DFT results

La4Rh3 [I-43d] by a learned potential, quasi-harmonic to first order, on a structure that the potential relaxed and DFT didn't -> α_L (directional avg., 300 K, ML potential) 11.0 ppm/K, mean linear thermal expansion coefficient from 300 to 1000 K predicted by a machine-learning potential 11.2 ppm/K, thermodynamic Grüneisen parameter at 300 K computed with a machine-learned interatomic potential 1.43, α_V K_T (300 K, ML potential) 2.29 MPa/K, lattice thermal expansion coefficient (1/a)(da/dT) at 300 K with an ML potential 11.0 ppm/K, linear thermal expansion coefficient along the b axis at 300 K from a machine-learned potential 11.0 ppm/K
LaMgPd [P-62m] by r2SCAN meta-GGA -> E_form -0.7 eV atom⁻¹
SbBr3 [P6_3/mmc, No. 194] by r²SCAN+D4 -> calculated band gap 2.5 eV
Li3AuS2 [Ibam, No. 72] by r2SCAN meta-GGA -> net spin moment 0.0 Bohr magnetons per atom
AlHS2 [Cc, No. 9], gap: HSE06, wavelength: 589, thickness: 500 by r²SCAN with independent particles and HSE06's gap, at long wavelengths -> static refractive index in the independent-particle approximation 2.02, zero-frequency birefringence at the independent-particle level 0.121
HgIBr [Pmmn, No. 59] by r²SCAN+rVV10 -> D_calc 6.23 g/cm3, cohesive energy of the solid 1.64 eV atom⁻¹
YSnSbO6 [P312, No. 149] by a calculation of effective masses (r²SCAN on HSE06's structure, without spin-orbit coupling) -> smallest principal effective mass of holes 3.31 mₑ, highest hole effective mass in any crystal direction 9.17 mₑ, vertical energy spacing from the valence band edge to the next band below 0.34 eV, minimum energy separation to the next conduction band for states near the CBM 2.97 eV, closest approach in energy of the top valence band to the next lower band around the VBM 0.00 eV, absolute CBM offset between spin channels 0.00 eV
Na4GeO4 [P-1, No. 2] by r2SCAN meta-GGA -> high-frequency relative permittivity 2.56, minimum optical vibrational frequency 94 cm⁻¹, highest phonon frequency at Γ with the non-analytical term correction 788 cm⁻¹, dielectric factor 1/ε∞ − 1/ε0 in the Fröhlich coupling 0.232
Na2Ca2Br3Cl3 [R3] by r²SCAN, at 0 K, by one route -> P_sp 18.0 μC/cm²
tetragonal PbTiO3 [P4mm] by HSE06 hybrid DFT -> V/N 14 A^3/atom; vs observed: volume = 12.68 Å³/atom (298 K, diffraction)
PtGa2Te4 [I4/m, No. 87] by r²SCAN+rVV10 -> E_form -0.3 eV atom⁻¹
CuGeBO4 [I-4, No. 82] by r2SCAN meta-GGA -> E_form -1.7 eV atom⁻¹